First-principles data

## LuMoO4F (P-1)
r²SCAN results
remark: without LO-TO splitting
maximum zone-center phonon frequency (no LO-TO splitting): 979 cm^-1

## K2CaH3F (Immm, orthorhombic)
HSE06 results
remark: without LO-TO splitting
maximum zone-center phonon frequency (no LO-TO splitting): 1250 cm^-1

## SrGa2O4 (Fd-3m)
PBEsol results
remark: without LO-TO splitting
maximum zone-center phonon frequency (no LO-TO splitting): 687 cm^-1

## RhScBr6 (C2, monoclinic), on the lattice of RhAlBr6
rVV10 results
remark: without LO-TO splitting
maximum zone-center phonon frequency (no LO-TO splitting): 262 cm^-1

## ordered Cd0.6Hg0.4Se (I-4m2, tetragonal)
MACE-MPA-0+D3(BJ) (machine-learned potential) results
remark: without LO-TO splitting
maximum zone-center phonon frequency (no LO-TO splitting): 187 cm^-1

## NaCdP (P4/nmm, tetragonal)
PET-OMAD-S (machine-learned potential) results
remark: without LO-TO splitting
maximum zone-center phonon frequency (no LO-TO splitting): 279 cm^-1

## Ga2Al5P4As3 (R3m, rhombohedral)
PBEsol results
remark: without LO-TO splitting
maximum zone-center phonon frequency (no LO-TO splitting): 454 cm^-1

## Hg4Zn3Se2Te5 (R3m)
Stillinger-Weber (force field) results
remark: without LO-TO splitting
maximum zone-center phonon frequency (no LO-TO splitting): 291 cm^-1

## Sr2CdO2Br2 (C2/m, monoclinic)
MACE-MPA-0 (machine-learned potential) results
remark: without LO-TO splitting
maximum zone-center phonon frequency (no LO-TO splitting): 505 cm^-1

## ordered ScP0.25Sb0.75 (Cmmm, orthorhombic)
PET-OMat-S (machine-learned potential) results
remark: without LO-TO splitting
maximum zone-center phonon frequency (no LO-TO splitting): 264 cm^-1

## K2SF6 (Fm-3m)
PBEsol results
remark: without LO-TO splitting
maximum zone-center phonon frequency (no LO-TO splitting): 536 cm^-1

## Y2Co2RhSi (C2/m, monoclinic)
PBEsol results
remark: without LO-TO splitting
maximum zone-center phonon frequency (no LO-TO splitting): 343 cm^-1

## In2Al2As3Sb (Pmm2)
r²SCAN results
remark: without LO-TO splitting
maximum zone-center phonon frequency (no LO-TO splitting): 354 cm^-1

## monocalcium aluminate (P21/m, monoclinic), -0.8% biaxial strain in the (001) plane
PBEsol results
remark: without LO-TO splitting
maximum zone-center phonon frequency (no LO-TO splitting): 759 cm^-1

## Li2CdSnS3Se (Cm)
r²SCAN results
remark: without LO-TO splitting
maximum zone-center phonon frequency (no LO-TO splitting): 370 cm^-1

## CdMgSe2 (P4/mmm)
SevenNet-l3i5 (machine-learned potential) results
remark: without LO-TO splitting
maximum zone-center phonon frequency (no LO-TO splitting): 164 cm^-1

## Ba2Sc2O5 (P4/mmm, tetragonal), at 6 GPa
CHGNet 0.3.0 (machine-learned potential) results
remark: without LO-TO splitting
maximum zone-center phonon frequency (no LO-TO splitting): 691 cm^-1

## Ag2CdGeSe3Te (Cm), +1.6% biaxial strain in the (010) plane
PBEsol results
remark: without LO-TO splitting
maximum zone-center phonon frequency (no LO-TO splitting): 250 cm^-1

## Sc2RuNi (P4/mmm, tetragonal), at 10 GPa
HSE06 results
remark: without LO-TO splitting
maximum zone-center phonon frequency (no LO-TO splitting): 352 cm^-1

## GaAl2P3 (I-4m2, tetragonal), -2% biaxial strain in the (001) plane
PBEsol results
remark: without LO-TO splitting
maximum zone-center phonon frequency (no LO-TO splitting): 464 cm^-1

## AuGaTe2 (I-42d, tetragonal), +1.2% uniaxial strain along [110]
r²SCAN results
remark: without LO-TO splitting
maximum zone-center phonon frequency (no LO-TO splitting): 196 cm^-1

## Ti2AuAg3 (P4mm, tetragonal)
PBEsol results
remark: without LO-TO splitting
maximum zone-center phonon frequency (no LO-TO splitting): 246 cm^-1

## Fr5CuO2Po (P4/mmm, tetragonal), +1% uniaxial strain along [110]
r²SCAN results
remark: without LO-TO splitting
maximum zone-center phonon frequency (no LO-TO splitting): 601 cm^-1

## K3Ag2AuF6 (C2/m, monoclinic)
HISS+SOC results
remark: without LO-TO splitting
maximum zone-center phonon frequency (no LO-TO splitting): 540 cm^-1

## SrMg3Ag2 (P6/mmm, hexagonal)
PET-OMat-S (machine-learned potential) results
remark: without LO-TO splitting
maximum zone-center phonon frequency (no LO-TO splitting): 306 cm^-1

## ScCo3B2 (P6/mmm, hexagonal)
PBEsol results
remark: without LO-TO splitting
maximum zone-center phonon frequency (no LO-TO splitting): 688 cm^-1

## CsCl-type PdIn, +1% biaxial strain in the (111) plane
LDA results
remark: without LO-TO splitting
maximum zone-center phonon frequency (no LO-TO splitting): 157 cm^-1

## VWRh6 (P4/mmm, tetragonal)
PBEsol results
remark: without LO-TO splitting
maximum zone-center phonon frequency (no LO-TO splitting): 268 cm^-1

## LiKMoO4 (I-4)
LDA results
remark: without LO-TO splitting
maximum zone-center phonon frequency (no LO-TO splitting): 920 cm^-1

## zircon-type lutetium orthovanadate (I41/amd, tetragonal)
MACE-MPA-0 (machine-learned potential) results
remark: without LO-TO splitting
maximum zone-center phonon frequency (no LO-TO splitting): 881 cm^-1
observed: highest zone-centre phonon = 900 cm⁻¹ (single crystal, polarized micro-Raman spectroscopy)

## Pb3CdS2Se2 (R-3m, rhombohedral)
r²SCAN results
remark: without LO-TO splitting
maximum zone-center phonon frequency (no LO-TO splitting): 238 cm^-1

## Ga5P3AsSb (R3m, rhombohedral)
PET-MAD-S 1.6 (machine-learned potential) results
remark: without LO-TO splitting
maximum zone-center phonon frequency (no LO-TO splitting): 372 cm^-1